Computed values

formula & symmetry & system & method & remark & result & measured \\
\hline
isoferroplatinum (Pt₃Fe) & - & - & DFT (PBE) & not the ground state & elastic Debye temperature 289.0 K & - \\
orthorhombic Li1 O6 Sr1 V2 & No. 65 & - & PBE+U & - & volume 11 Å³ per atom & - \\
monoclinic ordered Zr₀.₅Ti₂.₅N₂O₃ & No. 8 & - & DFT (PBE) & - & mean electron mass 1.25 electron masses & - \\
Cu2ZnZrSe4 & I-42m & - & SCAN & doubtful & hole mass (harmonic mean over directions) 1.878 m_e & - \\
CoAl2 & P-3m1 & - & EAM (force field) & doubtful: it relaxed to a cell whose proportions differ from the given one's by over 8% & lowest optical phonon at the zone centre (negative if imaginary) 124.8 cm⁻¹ & - \\
orthorhombic Al1 In2 Sb3 & No. 44 & - & DFT (PBEsol) & - & bulk modulus 46 GPa & - \\
rhombohedral gallium phosphide & No. 166 & biaxially strained by +2% in the (112̄0) plane & AM05 & - & volume 21 Å³ per atom & unstrained GaP (F-43m): volume = 20.24 Å³/atom (diffraction) \\
Rb₂AgInCl₆ double perovskite & - & - & PET-MAD-S 1.6+D3(BJ) (machine-learned potential) & - & volume 28 Å³ per atom & - \\
rhombohedral ordered Au₃Ga₀.₅Al₀.₅F₆ & No. 166 & - & PET-MAD-S 1.6 (machine-learned potential) & without LO-TO splitting & top optical phonon 611 cm⁻¹ & - \\
monoclinic Fe3 Mn1 & No. 12 & uniaxial [100] strain of +1.5% & DFT (PBEsol) & - & computed band gap 0.0 eV & - \\
rhombohedral Co1 Pt3 Si8 & No. 166 & - & SCAN & - & density of states within about 0.4 eV of the Fermi level 0.145 states/eV per atom & - \\
24R-SiC & R3m & -1.5% biaxial strain in the (0001) plane & optB88-vdW & - & hole mass (harmonic mean over directions) 0.759 m_e & unstrained SiC (phase not stated): hole mass = 1 m_e (mean value) \\